Calculated properties

AgGaSSe [#6] was studied in PBE+D3(BJ), where its cell volume per atom equals 18.9 Å^3/atom.
Within DFT-PBE, In2Ni3Sn2 [#12] is found to have a cell volume per atom of 18.7 Å^3/atom.
Within rev-vdW-DF2, ordered W0.5Mo0.5SSe [#156] is found to have a modulus of rigidity (Hill average) of 39.72 GPa, a Young's modulus (Voigt–Reuss–Hill average) of 95.96 GPa, a second-order elastic constant C11 of 208.2 GPa, a second-order elastic constant C12 of 46.50 GPa and a second-order elastic constant C13 of 11.45 GPa.
Ir2Pt3PdSi3 [#38] was studied in AM05 (remark: doubtful: it includes the strain energy of another functional's geometry), where its ΔHf equals -0.54 eV/atom.
In the lab, CsCl (Pm-3m) shows a highest zone-centre phonon of 101 cm⁻¹ (film, far-infrared transmission). CsCl [Pm-3m] (-1.5% biaxial strain in the (110) plane) was studied in DFT-PBE (remark: without LO-TO splitting), where its highest optical phonon frequency at Γ equals 88 1/cm.
MgSiAs2 [#156] was studied in AM05 (remark: without LO-TO splitting), where its highest optical phonon frequency at Γ equals 428 1/cm.
BaSrPb2O6 [Imm2] was studied in DFT-PBEsol (remark: doubtful), where its directional harmonic mean hole mass ⟨1/mh*⟩⁻¹ equals 0.875 m_e.
Within DFT-r2SCAN, PbTiN2 [#129] is found to have a cell volume per atom of 14.4 Å^3/atom.
VSi3C4 [P3m1] (on the lattice of TaSi3C4) was studied in DFT-PBEsol, where its density of electronic states g(E) within roughly 0.4 eV on either side of the Fermi level equals 0.220 states/eV per atom.
MoAsI [P-6m2] was studied in rev-vdW-DF2, where its unit-cell parameter a equals 3.410 Å, its c equals 12.88 Å, its crystal density equals 7.625 g/cm³ and its mean nearest-neighbor separation equals 2.682 Å.
Within DFT-r2SCAN, TiSi2O6 [#5] is found to have a ΔHf of -3.10 eV/atom.
In2AlSb3 [#156] was studied in DFT (LDA), where its ΔHf equals -0.09 eV/atom.
Within DFT-r2SCAN, W3MoO12 [I4mm] (at 2 GPa) is found to have a cell volume per atom of 13.9 Å^3/atom.
ordered In0.5Al0.5Sb [#160] was studied in PET-MAD-S 1.6 (machine-learned potential), where its cell volume per atom equals 32.1 Å^3/atom.
As measured, unstrained Sb2Se2Te (tetradymite type, R-3m) has a = 4.105 Å. Within PBE+D3(BJ), Sb2Se2Te [#166] (+2% equibiaxial strain in (0001)) is found to have a unit-cell parameter a of 4.191 Å, a c of 27.95 Å, a crystal density of 6.199 g/cm³, a mean nearest-neighbor separation of 2.899 Å, a d_min(Sb–first shell) of 2.836 Å and a largest Sb–ligand distance in the first coordination shell of 3.149 Å.
Experimentally, unstrained Na2CO3 (C2/m) has a volume of 11.52 Å³/atom (diffraction). Within DFT-r2SCAN, Na2CO3 [C2/m] (+1.5% biaxial strain in the (001) plane) is found to have a cell volume per atom of 11.4 Å^3/atom.